Computed values

- HfZrNb2 in Cmm2: vdW-DF2 cell volume per atom 21.5 A^3/atom
- hexagonal ordered Ba0.5Sr0.5ZrAs2 in P-6m2, no. 187, superlattice with 1/1 periodicity: HSE computed VBM–CBM gap 0.00 eV
- Mg2NiAl in P63/mmc: GGA-PBEsol cell volume per atom 16.5 A^3/atom
- AuInGeS4 in I-4: MS0 (remark: doubtful: it includes the strain energy of another functional's geometry) ΔHf -0.31 eV/atom
- trigonal Ti6SnPb in P-3, no. 147, superlattice with 3/3 periodicity: MACE-MPA-0 (machine-learned potential) incompressibility 109 GPa
- hexagonal CaAg2 in P6/mmm, no. 191: r²SCAN cell volume per atom 23.5 A^3/atom; vs measured: CaAg2 (Imma): volume = 23.05 Å³/atom (diffraction)
- tetragonal Mg2RuCu in P4/mmm, no. 123: WC density of electronic states g(E) within roughly 0.4 eV on either side of the Fermi level 0.491 states/eV per atom
- tetragonal Zr4Mn in I4/m, no. 87: r²SCAN ΔHf 0.05 eV/atom